First-principles data

DD-r2SCANH predicts that Ca substituting for Zr in ZrS3 in P21/m (1 in 8) has a calculated widest gap near the Fermi level of 1.065 eV, a net spin moment of the cell of 2 μB and a largest spin moment on one atom of 0.271 μB. In the lab, undoped ZrS3 (ZrSe3 type, P21/m) shows an optical gap of 2.2 eV (optical absorption).

DFT (r2SCAN) predicts that a MnTlSbI6(11-20) slab in P312, No. 149 (film 3.8 angstroms in thickness) has a largest spin moment on one atom of 4.536 μB.

DFT (r2SCAN) gives nitrogen incorporated on the carbon sublattice (NC) (site 1 of 3) in tantalum niobium carbide (Ta4Nb2C3) in P3m1, No. 156 (1 of 12 replaced) a lattice constant a of 3.116 Å, a lattice constant c of 14.85 Å, a mean distance from the doped site to its 6 nearest neighbours of 2.191 Å and a change in volume per atom of -0.276 %.

DFT (PBEsol) predicts that a neutral Fe-on-Ni antisite in FePtNi2 in I4/mmm (32-atom cell, from the pure elements) has a formation energy of 0.02 eV.

DFT (PBEsol) gives Cu2CdO4 in Fd-3m a formation energy of -0.59 eV/atom.

r2SCAN+SOC gives a TaHf2C2N(11-20) slab in P3m1, No. 156 (film 8.0 angstroms in thickness) a density of states within about 0.2 eV of the Fermi level of 0.362 states/eV per atom.

DFT (r2SCAN) predicts that neutral hydrogen in an interstitial position (H_i) in strontium cerium nitride (SrCeN2) in R-3m, No. 166 (supercell size: 28 atoms, reference: pure elements) has a formation energy of 0.42 eV.

DFT (r2SCAN) predicts that oxygen incorporated on the nitrogen sublattice (O_N) (site 6 of 7) in hafnium zirconium vanadium nitride (Hf5ZrVN7) in R3m, No. 160 (O doping level: 14.3%) (remark: not the ground state; doubtful) has a lattice constant a of 3.175 Å, a lattice constant c of 54.23 Å, a mean distance from the doped site to its 6 nearest neighbours of 2.322 Å and a change in volume per atom of 0.119 %.

mBEEF predicts that a neutral Mg vacancy in Mg3Y3IrPt2 in P31m (27-atom cell) has a density of states within about 0.4 eV of the Fermi level of 0.606 states/eV per atom.

DFT (r2SCAN) predicts that a (11-20)-oriented surface of zirconium aluminum oxide (Zr6AlO) in R-3, No. 148 (film 12.5 angstroms in thickness) has a density of states within about 0.2 eV of the Fermi level of 0.978 states/eV per atom.

DFT (r2SCAN) predicts that intermetallic WPt2Cu in P4/mmm, No. 123 has a calculated band gap of 0.00 eV.

DFT (r2SCAN) predicts that the (11-20) surface of FeCoPt in P-6m2 (8.2 Å film) has a work function of 4.87 eV.

DFT (r2SCAN) predicts that an intermetallic Nb6Mn7(10-11) slab in R-3m, No. 166 (film 4.1 angstroms in thickness) has a work function of 3.71 eV.

r2SCAN+D3(BJ)+SOC predicts that titanium ruthenium silicide (TiRuSi) in Pnma, No. 62 has a density of states within about 0.4 eV of the Fermi level of 0.442 states/eV per atom.

DFT (r2SCAN) gives Cl substituting for N in rock-salt GaN in Fm-3m (1 in 27) a calculated widest gap near the Fermi level of 0.770 eV and a calculated gap between filled and empty levels of 0.000 eV. When undoped GaN (wurtzite, P63mc) is measured, the band gap is 3.4 eV (optical).

DFT (LDA) predicts that η-Sn4Au in Ccce, No. 68 has a calculated band gap of 0.00 eV.

vdW-DF3-opt1 gives copper zinc germanide (Cu6Zn5Ge) in P2/m, No. 10 a density of states within about 0.4 eV of the Fermi level of 0.266 states/eV per atom.

HSE12 gives selenium incorporated on the sulfur sublattice (SeS) in CdI2-type silicon(IV) sulfide (1 of 36 replaced) a calculated widest gap near the Fermi level of 2.365 eV and a calculated gap between filled and empty levels of 2.365 eV.

revTPSS gives intermetallic Ag5InSn in C2/c, No. 15 a density of states within about 0.4 eV of the Fermi level of 0.259 states/eV per atom.

DFT (PBEsol) predicts that ScZrZn3 in Cmcm has a lowest optical phonon at the zone centre (negative if imaginary) of 57.08 cm⁻¹.

hybrid DFT (HSE06) gives a (11-20)-oriented surface of niobium vanadium nitride (Nb3VN4) in P3m1, No. 156 (film 4.7 angstroms in thickness) (remark: doubtful: it includes the strain energy of another functional's geometry) a surface energy of 1.22 J/m2.

DFT (r2SCAN) predicts that a (110)-oriented film of intermetallic HfPd2Sn (around 9 angstroms thick, outermost hafnium swapped out for magnesium) has a calculated band gap of 0.00 eV.

MACE-MPA-0 (machine-learned potential) predicts that a neutral silver self-interstitial (Ag_i) in silver aluminium oxide (AgAlO2) in I-42d, No. 122 (supercell size: 32 atoms, reference: pure elements) has a formation energy of 2.70 eV.

DFT (PBEsol) gives the (110) surface of zinc-blende InP in F-43m (10.4 Å film) a surface energy of 0.70 J/m2. Experimentally, the (110) surface of InP (F-43m) has a surface energy of 0.86 J/m² (single crystal, (110) face, indentation bend fracture).

DFT (PBEsol) gives the (001) surface of Mn5Fe2 in C2/c (9.4 Å film) (remark: doubtful) a density of states within about 0.2 eV of the Fermi level of 1.267 states/eV per atom, a spin polarisation near the Fermi level of -2.29 % and a largest spin moment on one atom of 2.866 μB.

r2SCAN-L gives intermetallic Ta2W4Mo in R-3m, No. 166 a density of states within about 0.4 eV of the Fermi level of 0.412 states/eV per atom.

HSE06+D3 gives a 2D sheet of TiHf2S5Se in Cm, No. 8 (2L) an ionization energy of 6.51 eV.

hybrid DFT (HSE06) predicts that the (100) surface of In2AlNAs2 in I-4m2 (7.9 Å film) has a calculated smallest direct gap of 0.547 eV.

SevenNet-l3i5 (machine-learned potential) predicts that CuAgCs2Br3Cl3 in Fmm2, No. 42 has a formation energy of -1.10 eV/atom.

optB88-vdW predicts that Zn substituting for Bi (site 2 of 2) in Sr2Bi2O5 in P21/m (1 in 8) has a net spin moment of the cell of 0.999 μB and a largest spin moment on one atom of 0.391 μB.

r2SCAN+rVV10 predicts that a sheet of Mn2SSe2 in R-3m (2 layers) has a cleavage energy of 0.37 J/m2.

HISS+SOC predicts that a Ga3InP3Sb(11-20) slab in P3m1, No. 156 (film 4.0 angstroms in thickness) has a calculated band gap of 2.52 eV.